First-principles data

VTaZrSi6 [P2, No. 3], uniaxially strained by +0.75% along [010]; r2SCAN meta-GGA; first-shell V bond distance (max.): 2.844 Å; mean transverse normal strain: -0.122 %
CrLi2F6 [P42/mnm, No. 136], uniaxially strained by -0.5% along [001]; vdW-DF-C09; net magnetic moment μ: 0.22 μB/atom
Be [P63/mmc, No. 194]; vdW-DF (remark: doubtful); lowest zone-centre optic mode frequency (negative when imaginary): 488.6 cm^-1
collinsite (MgCa2H4P2O10), under biaxial strain of +2% in the (001) plane; DFT (PBEsol); strain energy per atom: 3.729 meV/atom; average in-plane stress (tensile positive): 3.327 GPa
Sc2Ge2Te5 [P-3m1, No. 164]; rVV10; mean atomic volume: 29.8 Å3/atom
InCd3 [Pm-3m, No. 221]; DFT-LDA; incompressibility: 63 GPa
B2 CoFe [Pm-3m], at 5 GPa; r2SCAN meta-GGA; mean atomic volume: 11.1 Å3/atom [experiment: CoFe (Pm-3m) at ambient pressure: volume = 11.66 Å³/atom (diffraction)]
Sn2HfSe6 [P-3m1, No. 164], constrained to the HfPt2Se6 lattice; rev-vdW-DF2; density of states N(E) averaged over approximately EF ± 0.2 eV: 0.088 states/eV per atom
ordered Sn0.5Si0.5O2 [P2, No. 3]; rigid-ion Morse (force field); lowest zone-centre optic mode frequency (negative when imaginary): 23.61 cm^-1
AlSc4Y2N7 [R3m, No. 160]; DFT-LDA (remark: doubtful: it includes the strain energy of another functional's geometry); formation energy from the elements: -2.06 eV atom⁻¹
ordered Sc0.5Ga0.5N [R-3m, No. 166]; DFT (PBE); mean atomic volume: 10.7 Å3/atom
cubic LaH2; DFT (PBE); lowest zone-centre optic mode frequency (negative when imaginary): 785.6 cm^-1